{"formula": "Li2GeO3 (lithium metagermanate)", "sg": "Cmc2_1", "xc": "PBE0", "energy of formation [eV per atom]": -2.04}
{"formula": "CaMg5B4", "sg": "P-6m2", "xc": "DFT-r2SCAN", "energy of formation [eV per atom]": -0.12}
{"formula": "Ag2Mg2La", "sg": "I4/mmm", "xc": "DFT-r2SCAN", "energy of formation [eV per atom]": -0.23}
{"formula": "ScYGeH", "sg": "I4/mmm", "xc": "DFT-r2SCAN", "energy of formation [eV per atom]": -0.80}
{"formula": "C15 V2Zr", "xc": "DFT-r2SCAN", "energy of formation [eV per atom]": 0.06}
{"formula": "CoLi3N2", "sg": "Immm", "xc": "DFT-r2SCAN", "energy of formation [eV per atom]": -0.33}
{"formula": "SnMgP2Se6", "sg": "P-1", "xc": "DFT-r2SCAN", "energy of formation [eV per atom]": -0.44}
{"formula": "α-molybdenum monoboride", "xc": "DFT-r2SCAN", "energy of formation [eV per atom]": -0.53, "measured": "formation enthalpy -104 kJ/mol, or -0.538 eV per atom (at 298 K)"}